formula; symmetry; theory; remark; result; observed
monoclinic AsBi7Ni4O24; No. 13; r2SCAN+U; the magnetic order is undecided; net spin moment 0.00 μB/atom; -
tetragonal ordered Mg0.8Cd0.2S; No. 87; HSE06+D3; -; net spin moment 0.00 μB/atom; -
cubic AgAl5S8; No. 216; r2SCAN; -; "density 3.20 g/cc; decomposition energy ΔE_d (compound minus competing phases) 27 meV per atom; cohesive energy of the solid 4.30 eV atom⁻¹"; Ag0.5Al2.5S4 (alloy, spinel, Fd-3m): density 3.26 g/cm³ (X-ray density)
blue gold (AuIn2); -; PBEsol; -; cell volume per atom 23.3 Å³/atom; volume 22.91 Å³/atom (diffraction)
Cu12Al13SiO27F; Pm; r2SCAN+U+rVV10; -; "barrier height for layer gliding 1.81 meV Å⁻²; sliding energy barrier (higher value if there are two interlayer gaps) 1.81 meV Å⁻²"; -
monoclinic MoO8RbVZn2; No. 15; r2SCAN; -; bulk modulus B_0 28 GPa; -
orthorhombic BCNbTa; No. 63; RPBE; -; E_ad of H using RPBE -0.44 eV; -
trigonal BaTe; No. 164; r2SCAN+rVV10; -; "density 5.10 g/cc; decomposition energy ΔE_d (compound minus competing phases) 34 meV per atom; cohesive energy of the solid 4.44 eV atom⁻¹"; "BaTe (Fm-3m): cohesive energy 707 kJ/mol (heats of formation); BaTe (phase not stated): density 5.13 g/cm³ (cubic)"
trigonal S13Ti7; No. 150; r2SCAN+rVV10; the magnetic order is undecided; net spin moment 0.10 μB/atom; -
tetragonal Ge5KNi5Sr2; No. 129; PBEsol; -; net spin moment 0.00 μB/atom; -
triclinic Be4S5SeZn2; No. 1; r2SCAN+rVV10; -; formation energy -1.09 eV atom⁻¹; -
trigonal AgCuLu2S4; No. 156; r2SCAN; -; formation energy -1.53 eV atom⁻¹; -